crystal & space group & system & theory & result & observed \\
\hline
CsPtPb & P21/m & - & anisotropic Eliashberg theory in PBEsol & superconducting transition temperature from anisotropic Eliashberg theory 0.4 K & - \\
Bi$_2$B$_3$N$_3$Te$_4$ & P321 & - & hybrid DFT (HSE06) & theoretical direct band gap 0.87 eV & - \\
matlockite-type barium fluoroiodide & - & - & DFT (r2SCAN) & ε(0) 9.2 & static permittivity 8.8 \\
Sn$_2$Mg$_2$ScLi & P-4m2 & - & DFT (r2SCAN) & atomic volume 25.5 Å3/atom & - \\
rubidium dichloroiodide (RbICl$_2$) & P2$_1$/c & - & r2SCAN+rVV10 & theoretical density 3.47 g/cm³; ΔE vs. competing phases 16 meV per atom; cohesion energy 2.54 eV/atom & - \\
VLi$_2$O$_2$N & Cmcm & - & the Bethe-Salpeter equation (on r2SCAN's bands) & BSE-calculated electron–hole binding energy of the lowest-lying spin-singlet exciton 1.200 eV; energy of the first bright exciton relative to the lowest singlet exciton 19 meV; total oscillator strength density of the lowest-lying bright exciton 4.06 per nm³; exciton singlet–triplet splitting 83.5 meV & - \\
barium tantalum oxynitride (BaTaO$_2$N) & Pmc2$_1$ & - & DFT (r2SCAN) & atomic volume 14.1 Å3/atom & - \\
Pd$_5$Ba & P6/mmm & - & DFT (r2SCAN) & heat of formation -0.36 eV/atom & - \\
ScLaSi & I4/mmm & - & DFT (r2SCAN) & maximum local magnetic moment 0.25 Bohr magnetons; μ$_{0M}$ 0.15 T; Fermi-level spin polarization magnitude 60 % & - \\
GaInS$_2$ & P2$_1$/m & start: r²SCAN & GW (G0W0@r2SCAN) & theoretical VBM–CBM gap 2.54 eV & - \\
GaNb$_2$Sb$_3$ & P-4m2 & - & DFT-PBEsol & magnetic moment 0.00 μB per atom & - \\
Ta$_2$SrCl$_{12}$ & I-42d & treated as non-magnetic & r2SCAN+rVV10 & atomic volume 31.5 Å3/atom & - \\
Hf3SnC & Pm-3m & wavelength: 633, thickness: 10 & DFT-PBEsol & lowest plasma energy ħω_p over all polarisations 3.54 eV; E$_p$,mid/E$_p$,max of the three principal plasma energies 1; −ε′/ε″ (633 nm) 0.00; spectral width of the hyperbolic region 0.00 eV; polarization-dependent reflectance difference (633 nm) 0 points & - \\
β-tellurium dioxide & - & - & DFT (r2SCAN) & m*$_{DOS}$,e 0.59 m₀; m*$_e$ along the lightest axis 0.32 m₀; maximum directional electron effective mass 0.97 m₀; energy separation to the next conduction band at the CBM 0.54 eV; hole density-of-states effective mass 1.29 m₀; minimum eigenvalue of the hole effective-mass tensor 0.88 m₀ & - \\
CaMg3Ni2 & P6/mmm & - & DFT-PBEsol & theoretical density 3.34 g/cm³; density of states at the Fermi level 0.52 per eV per atom & - \\
PbCs$_4$F$_6$ & R-3c & window: 120 400 & DFT-PBEsol & phonon frequency ω of the strongest Raman-active mode with 120 < ω < 400 cm⁻¹ 317 cm-1; absolute Raman efficiency of the dominant line in the 120–400 cm⁻¹ window 20.7 10⁻⁹ per cm and steradian; total Raman scattering efficiency in the 120–400 cm⁻¹ range (excluding LO modes) 40.5 10⁻⁹ per cm and steradian; area of the dominant Raman band in the 120–400 cm⁻¹ window normalised to the whole-spectrum area 31 %; frequency of the highest optical mode at q = 0 neglecting LO–TO splitting 317 cm-1 & - \\